DFT results

Task: estimate the PET-OMat-S (machine-learned potential) result for hexagonal ordered MnSe₀.₅Te₀.₅ [P-6m2] (+0.8% biaxial strain in the (0001) plane).
Answer: mean atomic volume 21.4 Å^3/atom

Q: What does rev-vdW-DF2 give for orthorhombic CoFeSeTe [Pmm2]?
A: The density of states within about 0.2 eV of the Fermi energy is 0.546 states/eV per atom and the mean magnitude of the group velocity on the Fermi surface is 3.234 10⁵ m/s.

Task: estimate the optB88-vdW result for hexagonal ordered W₀.₅Mo₀.₅Te₂ [P-6m2].
Answer: ΔEf -0.08 eV atom⁻¹

Q: What does GGA-PBE give for tetragonal VBiSr₂O₆ [I4/m]?
A: The mean atomic volume is 14.1 Å^3/atom.

Task: estimate the RPBE result for a nanosheet of Bi₂MnTe₄ (+2% biaxial strain in its plane).
Answer: CBM depth below vacuum 4.21 eV

Q: What does GGA-PBE give for Na2CuF4 [P21/c]?
A: The unit-cell parameter a is 3.371 angstrom, the cell parameter along the b axis is 9.426 angstrom, the c-axis length is 5.719 angstrom, the density is 3.397 g/cc, the mean nearest-neighbor separation is 2.049 angstrom and the ∠(a, c) of the conventional cell is 93.70 °.
As measured, Na2CuF4 (P21/c) has a = 3.267 Å (single crystal, single-crystal X-ray diffraction, on the paper's own axes).

Q: What does vdW-DF-cx give for L12 Ni₃Pt?
A: The magnetization M is 0.58 μB per atom.
Experiment gives it a saturation moment per atom of 0.38 μB (Cu3Au type (L1_2), ordered, annealed, ordered; extrapolated to 0 K).

Task: estimate the HSE06@PBE result for CaF2 [Pmc21].
Answer: calculated Eg 8.62 eV
When CaF2 (Fm-3m) is measured, the band gap is 12.1 eV.

Q: What does SevenNet-l3i5 (machine-learned potential) give for hcp Au [P63/mmc] (+0.5% biaxial strain in the (11-20) plane)?
A: The mean atomic volume is 18.2 Å^3/atom.
Measurements on unstrained Au (P63/mmc) find a volume of 17.77 Å³/atom (diffraction).

Task: estimate the r²SCAN result for cubic In [I-43d] (-2% biaxial strain in the (001) plane) (remark: doubtful).
Answer: E_strained − E_unstrained 3.780 meV/atom

Task: estimate the PET-MAD-S 1.6 (machine-learned potential) result for tetragonal CdSrF₄ [P4/mmm].
Answer: Hill-averaged shear modulus GH 26.00 GPa, Young's modulus E in the Hill approximation 71.16 GPa, second-order elastic constant C11 135.7 GPa, second-order elastic constant C12 74.85 GPa, second-order elastic constant C13 59.16 GPa and second-order elastic constant C33 153.3 GPa

Task: estimate the PET-OMAD-S (machine-learned potential) result for trigonal GeSi₅ [P-3m1].
Answer: lowest q = 0 optical phonon frequency ν_opt (minus sign if imaginary) 52.18 1/cm

Q: What does vdW-DF-C09 give for tetragonal WO₃ [P4/ncc] (at 2 GPa)?
A: The calculated Eg is 1.10 eV.
Experimentally, WO3 (phase not stated) at ambient pressure has a band gap of 2.8 eV (orthorhombic).

Task: estimate the PET-MAD-S 1.6+D3(BJ) (machine-learned potential) result for orthorhombic BiAuBr₄ [Cmmm].
Answer: lowest q = 0 optical phonon frequency ν_opt (minus sign if imaginary) -48.36 1/cm

Q: What does PBE+D3(BJ) give for WMo3S6Se2 [Pmm2]?
A: The ΔEf is -0.92 eV atom⁻¹.

Task: estimate the GGA-PBEsol result for monoclinic PtCoSi₂ [P2₁].
Answer: mean atomic volume 12.5 Å^3/atom